Compound & Symmetry & Case & experimental value & Theory & Remark & Calculated energy gap [eV] \\
\hline
ScPb$_{2}$TaO$_{6}$ & P4/mmm & input space group Pmmm, No. 47 & - & DFT-PBEsol & - & 1.94 \\
wurtzite copper(I) iodide & - & - & CuI (F-43m): band gap 3.1 eV (approximate value) & PBE0 & - & 2.72 \\
Ni$_{4}$GeSi$_{3}$ & Pm & (010) plane strained biaxially by +1.2% & - & DFT-PBE & - & 0.00 \\
WAl & P-6m2 & on the lattice of TiAl & - & DFT-PBE & - & 0.00 \\
skutterudite iridium triantimonide & - & -0.8% axial strain in the [111] direction & - & PBE0@PBE & doubtful: the smearing may have much effect on the result & 1.14 \\
MnAl4 & Im-3m & - & - & DFT-PBEsol & - & 0.00 \\
In$_{3}$GaAs$_{4}$ & R3m & - & In3GaAs4 (alloy, F-43m): band gap 0.57 eV (13 K, photoluminescence) & DFT-r2SCAN & doubtful: the gap is so narrow that the bands may be crossed or inverted & 0.02 \\
Ag$_{5}$FCl$_{4}$ & I4/mmm & (100) plane strained biaxially by +2% & - & GFN1-xTB (tight binding) & - & 1.43 \\
MgTlH$_{3}$ & Pm$\bar{3}$m & +3% biaxial (110) strain at constant perpendicular cell length & - & HSE06@PBE & - & 1.50 \\
Ir$_{2}$CoNi$_{5}$Si$_{8}$ & Pm & at 1.5 gigapascals & - & vdW-DF-cx & - & 0.00 \\
stannite Cu2ZnGeS4 & I-42m & - & band gap 2.25 eV (stannite, 300 K, direct) & DFT (LDA) & - & 0.45 \\
YTaO$_{2}$S$_{2}$ & R$\bar{3}$m & - & - & DFT-PBEsol & - & 0.00 \\
zinc-blende gallium arsenide & F$\bar{4}$3m & (110) plane strained biaxially by +1% & unstrained GaAs (F-43m): band gap 1.4 eV (300 K) & HSE06@PBE & - & 1.05 \\
LiBiSeTe & Pmn2$_{1}$ & +3% axial strain in the [001] direction & - & optB88-vdW & - & 0.94 \\
TiNbAl$_{6}$ & Cmmm & -1.5% axial strain in the [100] direction & - & LDA (VWN) & - & 0.00 \\
TiGe & F-43m & - & - & DFT-r2SCAN & - & 0.42 \\
Y2Sc4InN7 & I4mm & +2.25% shear strain between [100] and [001] & - & DFT-PBEsol & doubtful: the gap is so narrow that the bands may be crossed or inverted & 0.08 \\
GaSbSTe$_{2}$ & R3m & - & - & DFT-PBEsol & - & 0.00 \\
InGa$_{2}$N$_{3}$ & P3m1 & -1.2% axial strain in the [1$\bar{1}$00] direction & - & HSE06@PBE & - & 1.50 \\
Ba$_{2}$Fe$_{4}$S$_{3}$Se$_{3}$ & Amm2 & +3% shear, axes [010] and [001] & - & WC & doubtful & 0.00 \\
FePdAs$_{2}$Se$_{2}$ & P2$_{1}$ & - & - & DFT-r2SCAN & - & 0.42 \\
KLaHf$_{2}$O$_{6}$ & I$\bar{4}$2m & - & - & vdW-DF & - & 3.66 \\
CoCu2Ti & P4mm & - & - & DFT-PBEsol & - & 0.00 \\
beta-silver telluride & P2$_{1}$/c & (010) plane strained biaxially by +0.8% & unstrained Ag2Te (P21/c): band gap 0.02 eV & DFT-r2SCAN & - & 0.00 \\
ZrSi$_{3}$O$_{8}$ & R3m & - & - & HSE06@PBE & - & 6.15 \\
HZO (HfZrO$_{4}$) & Pc & at 3 gigapascals & - & HSEsol & - & 5.30 \\
KMoAl$_{2}$F$_{6}$ & Fm$\bar{3}$m & in the KMoTl$_{2}$F$_{6}$ lattice & - & HSE06@PBE & - & 1.52 \\
AgBiPCl & Pmn2$_{1}$ & -1.5% axial strain in the [100] direction & - & PBE0 & - & 1.46 \\
ilmenite-type MgGeO3 & R-3 & - & MgGeO3 (Pbca): optical gap 5.68 eV (polycrystal, 295 K, diffuse reflectance) & DFT-PBEsol & - & 3.92 \\
HfZrS$_{3}$O & Immm & Imm2 ordered phase, 57% dissimilar pairs & - & DFT-PBE & - & 0.61 \\
InN & P-6m2 & started as P-6m2 & InN (phase not stated): band gap 0.7 eV (298 K, low doping, approximate) & PBE0 & - & 0.35 \\
Pb$_{4}$Cd$_{4}$S$_{7}$Se & Cm & - & - & PBE0@PBE & - & 2.61 \\